First-principles data

Co₄HfSi₄Zr [C2/m, No. 12], +1.5% biaxial strain parallel to (100) / DFT-PBE / cell parameter a: 10.25 Å / b lattice parameter: 3.792 Å / unit-cell edge length c: 7.581 Å / D_calc: 7.496 g/cm³ / average distance from each atom to its closest neighbor: 2.381 Å / minimum first-shell distance around Zr: 2.924 Å
O₅Ta₂ [Pmm2, No. 25], -0.8% biaxial strain parallel to (001) / DFT (LDA) / cell parameter a: 3.783 Å / b lattice parameter: 7.185 Å / unit-cell edge length c: 6.191 Å / D_calc: 8.721 g/cm³ / average distance from each atom to its closest neighbor: 1.918 Å / minimum first-shell distance around Ta: 1.905 Å [experiment: unstrained O5Ta2 (rhombic): density = 8.2 g/cm³]
GaAlBi2 [P3m1] / DFT-PBEsol / cell parameter a: 4.470 Å / unit-cell edge length c: 7.357 Å / D_calc: 6.713 g/cm³ / average distance from each atom to its closest neighbor: 2.741 Å / minimum first-shell distance around Bi: 2.741 Å / first-shell Bi bond distance (max.): 2.765 Å
C54 Si₂Ti, +1% biaxial strain parallel to (001) / DFT-PBE / cell parameter a: 4.854 Å / b lattice parameter: 8.350 Å / unit-cell edge length c: 8.537 Å / D_calc: 3.994 g/cm³ / average distance from each atom to its closest neighbor: 2.545 Å / minimum first-shell distance around Si: 2.537 Å [experiment: Si2Ti (Fddd): a = 4.8, b = 8.27, c = 8.55 Å (quoted from Rosenkranz and Frommeyer, on the paper's own axes); unstrained Si2Ti (C54, Fddd): density = 4.02 g/cm³]